Simulation summary

Formula & Symmetry & System & Functional & Remark & Result & experiment \\
\hline
Sc2PBi & R-3m & (11-20) surface, t_film = 5.7 Å & BEEF-vdW & - & WF 4.36 eV & - \\
LaAgCu & C2/m & (001) surface, t_film = 11.5 Å & HSE & - & electronic DOS in a window of about ±0.2 eV centered on the Fermi energy 0.524 states/eV per atom & - \\
Ti3AuN2 & P63/mmc & neutral Au-site vacancy (VAu), 48-site supercell & PBEsol+DMFT & - & maximum long-time d-shell magnetic moment in the paramagnetic phase 0.146 μ_B; max. d-shell μ_inst 1.517 μ_B & - \\
Ta2Mo3S10 & - & neutral S antisite on the Mo site (SMo) (site 3 of 3) in a sheet, 30-site supercell & GGA-PBEsol & doubtful: it relaxed to a cell whose proportions differ from the given one's by over 8% & calculated max. energy gap near EF 0.673 eV; calculated energy separation between the highest filled and lowest empty states 0.053 eV & - \\
Hf2TiTaN & P4/mmm & neutral Ta antisite on the Ti site (TaTi), 30-site supercell & HSE & - & electronic DOS in a window of about ±0.4 eV centered on the Fermi energy 0.457 states/eV per atom & - \\
Sr2Zn4In3Ge & C222 & Zn-site Hg (HgZn) (site 2 of 3), 1 out of 12 & GGA-PBEsol & - & electronic DOS in a window of about ±0.4 eV centered on the Fermi energy 0.357 states/eV per atom & - \\
Ti3Mo4RuN8 & Cm & neutral Mo-site vacancy (VMo) (site 2 of 4), 32-site supercell & r²SCAN & - & electronic DOS in a window of about ±0.4 eV centered on the Fermi energy 0.402 states/eV per atom & - \\
LiPVO4F & P-1 & vanadium-site Mo (Mo_V) (site 1 of 2), with 16.7% molybdenum & r²SCAN & - & net μ_spin per cell 13 μ_B & - \\
Ti3CoIr2Rh3Al3 & Imm2 & - & r²SCAN & - & average volume per atom 13.8 Å³ per atom & - \\
Ca3Gd4O9 & R3 & Ca-site Lu (LuCa) (site 2 of 3), 1 out of 6 & r²SCAN & doubtful: this method may have relaxed the cell to another structure than the given one & net μ_spin per cell 57 μ_B & - \\
CuGaSi2O6 & R3 & neutral Ga antisite on the Si site (GaSi) (site 2 of 2), 40-site supercell & MS-PBEl & - & net μ_spin per cell 1 μ_B; maximum spin magnetic moment on a single atom 0.251 μ_B & - \\
CaAgAuSiS4 & C2 & - & GGA-PBEsol & - & E_onset (α = 10 μm⁻¹) 2.487 eV; reflectance R at λ = 589 nm 27.73 %; refractive index at 589 nm 3.222; 589 nm extinction coefficient 0.094; refractive index at 193 nm 2.055; 193 nm extinction coefficient 1.869 & - \\
Bi5SbSe3Te6 & Cm & two-dimensional structure, 1 ML & HSE12 & - & calculated minimum vertical band gap 1.661 eV & - \\
double perovskite Sr2LuBiO6 & - & (010) surface, t_film = 11.9 Å & HSE12s+SOC & - & valence band maximum below the vacuum level 6.67 eV & - \\
Cd4Se3Te & P-4m2 & Se-site Bi (BiSe) (site 2 of 2), 1 out of 12 & PBEsol+D3(BJ) & doubtful & net μ_spin per cell 0.333 μ_B; maximum spin magnetic moment on a single atom 0.157 μ_B & - \\
TiTa2NbC4 & P4/mmm & neutral Nb-on-Ti antisite, 32-atom cell, from the pure elements & r2SCAN-L & doubtful: it includes the strain energy of another functional's geometry & defect formation energy 0.95 eV & - \\
InAlO3 & - & (100) surface slab, approximately 10 Å thick, indexed in the ordered unit cell, with S on the outermost O sites & LDA & - & valence band maximum below the vacuum level 6.73 eV & - \\
Ta2WN3 & P3 & W-site Hf (HfW), 1 out of 6 & GGA-PBEsol & - & substitution energy -4.27 eV & - \\
ScNbO4 & C2/c & (010) surface, 5.2 Å film & HSE & doubtful: the cells may differ in a second way, such as a distortion that only some of them made, so their differences needn't come from the stated change & calculated energy gap 5.20 eV & bulk ScNbO4 (monoclinic wolframite-type, P2/c): band gap 4.8 eV (powder, UV-vis diffuse reflectance) \\
Mn2FeSi & I4/mmm & neutral Mn-on-Fe antisite, 32-atom cell & r²SCAN & - & average outward displacement of the defect's nearest neighbors 0.070 angstrom; maximum host-atom displacement Δr_max 0.078 angstrom & - \\
Ra2CaPtO6 & Fm-3m & neutral Ca-site vacancy (VCa), 40-site supercell & r²SCAN & - & electronic DOS in a window of about ±0.4 eV centered on the Fermi energy 0.688 states/eV per atom & - \\
TiTaSi & P4/nmm & (101) surface, 9.6 Å film & r²SCAN & - & electronic DOS in a window of about ±0.2 eV centered on the Fermi energy 0.899 states/eV per atom & - \\
LaYPd5Ga2 & P4/mmm & Ga-site Cd (CdGa), 1 out of 8 & PET-OMAD-S (machine-learned potential) & - & substitution energy 1.25 eV & - \\
GdPt2Si2 & P4/nmm & (100) surface, 8.3 Å film & r²SCAN & - & total magnetic moment per atom 1.41 μB/atom & - \\